Q: What does r2SCAN give for CuAlTi2O6 (R3) (-2.25% biaxial strain in the (0001) plane) (remark: doubtful)?
A: The direction-averaged optical dielectric constant is 8.674 and the orientationally averaged refractive index in the long-wavelength limit is 2.945.

Task: estimate the LAK result for Ba2ZrTiO6 (Fm-3m) (remark: doubtful).
Answer: hole effective mass mh* harmonically averaged over directions 1.282 m_e

Q: What does PBEsol give for Hg3Sb (Pmmm) (at 8 GPa)?
A: The electronic DOS in a window of about ±0.2 eV centered on the Fermi energy is 0.427 states/eV per atom and the average electron speed at the Fermi level is 9.578 10⁵ m/s.

Task: estimate the PBEsol result for AlNbO4 (P-4m2).
Answer: atomic volume 9.7 Å³ per atom

Q: What does r2SCAN give for Pb3S2Se (I4/mmm) (+1.5% uniaxial strain along [001], other dimensions held)?
A: The E(ε) − E(0) is 2.408 meV/atom and the applied uniaxial stress (σ > 0 for tension) is 1.802 GPa.

Task: estimate the HSE06@PBE result for GaAl2P2As (Imm2).
Answer: calculated energy gap 2.14 eV

Task: estimate the PBEsol result for hexagonal CsCdBr3 (+1.8% shear strain between [11-20] and [1-100]) (remark: without LO-TO splitting).
Answer: highest optical phonon frequency at Γ 183 cm-1

Task: estimate the GW (G0W0 from PBE) result for AlB5N6 (P3m1) (+2% uniaxial strain along [1-100]).
Answer: calculated minimum direct band gap 6.338 eV

Task: estimate the r2SCAN result for rutile PtO2.
Answer: calculated energy gap 0.00 eV
Measurements on PtO2 (P-3m1) find a band gap of 1.3 eV (film, optical).

Task: estimate the PBEsol result for Ag2BiPS4 (C2/m).
Answer: atomic volume 19.0 Å³ per atom

Task: estimate the PET-OMat-S (machine-learned potential) result for Zr2InN2 (I4/mmm) (at 2 GPa).
Answer: atomic volume 16.6 Å³ per atom

Q: What does LAK give for InH2F (P4/mmm) (+0.75% uniaxial strain along [001])?
A: The electronic DOS in a window of about ±0.2 eV centered on the Fermi energy is 0.047 states/eV per atom.

Q: What does PBE+D3(BJ) give for PdRu3 (Pm-3m)?
A: The softest optical mode frequency at q = 0 (negative if unstable) is 142.1 cm-1.

Task: estimate the PBE result for KVO2 (P4/mmm).
Answer: atomic volume 13.1 Å³ per atom

Task: estimate the SCAN result for B1 MgO (+1.2% biaxial strain in the (001) plane).
Answer: E(ε) − E(0) 2.755 meV/atom and direction-averaged in-plane stress σip (positive for tension) 3.842 GPa

Task: estimate the LDA result for RuIr (R-3m).
Answer: electronic DOS in a window of about ±0.2 eV centered on the Fermi energy 0.873 states/eV per atom and average electron speed at the Fermi level 7.187 10⁵ m/s

Q: What does PBEsol give for a sheet of ZrTiP2Cl2 (+1% biaxial strain in its plane)?
A: The E(ε) − E(0) is 2.043 meV/atom and the average in-plane stress σ2D (+ tensile, − compressive) is 1.226 N/m.

Q: What does PBEsol give for a sheet of MoW3O8?
A: The ionization energy is 6.42 eV.

Task: estimate the WC result for wurtzite AlSb (remark: without LO-TO splitting).
Answer: highest optical phonon frequency at Γ 322 cm-1
When AlSb (F-43m) is measured, the highest zone-centre phonon is 319 cm⁻¹ (infrared reststrahlen reflectivity).

Q: What does PBEsol give for Ge6STe5 (P1) (+1% biaxial strain in the (001) plane)?
A: The hole effective mass mh* harmonically averaged over directions is 0.170 m_e.

Task: estimate the r2SCAN result for W3Mo5N8 (P-6m2) (-0.75% biaxial strain in the (0001) plane).
Answer: atomic volume 10.0 Å³ per atom

Q: What does PET-OMat-S (machine-learned potential) give for NbCo2Ga (P4/mmm)?
A: The atomic volume is 13.1 Å³ per atom.
Experimentally, NbCo2Ga (Fm-3m) has a volume of 13.17 Å³/atom (diffraction).

Task: estimate the AM05 result for Ge3C (P3m1).
Answer: electronic DOS in a window of about ±0.2 eV centered on the Fermi energy 0.138 states/eV per atom

Task: estimate the PBE result for β-Si3N4 (started as P63).
Answer: formation energy from the elements -1.09 eV atom⁻¹
In the lab, Si3N4 (P63/m) shows a formation enthalpy of -828 kJ/mol (powder, 298.15 K, fluorine combustion calorimetry).

Task: estimate the revPBE result for a sheet of PtSe2 (+1.2% biaxial strain in its plane).
Answer: electron affinity χ 4.42 eV

Q: What does r2SCAN give for BaSrTi2O6 (Pm)?
A: The effective mass of electrons is 0.91 m_e.

Task: estimate the PBE+U result for LiVAs2O7 (P21).
Answer: net spin moment 0.18 μ_B/atom

Q: What does PW91 give for a sheet of Sb2S3?
A: The softest optical mode frequency at q = 0 (negative if unstable) is 49.73 cm-1.

Task: estimate the LAK result for CuAlTe2 (P3m1) (-2% biaxial strain in the (0001) plane).
Answer: atomic volume 28.2 Å³ per atom

Task: estimate the PBE+D3(BJ) result for InGa3Se3S (P3m1) (-1% biaxial strain in the (0001) plane).
Answer: atomic volume 24.5 Å³ per atom

Task: estimate the MACE-MPA-0 (machine-learned potential) result for W3MoC4 (Imm2) (+0.75% uniaxial strain along [100]).
Answer: atomic volume 10.3 Å³ per atom

Task: estimate the optB88-vdW result for Mg2HgSe2S (Cmc21).
Answer: hole effective mass mh* harmonically averaged over directions 0.439 m_e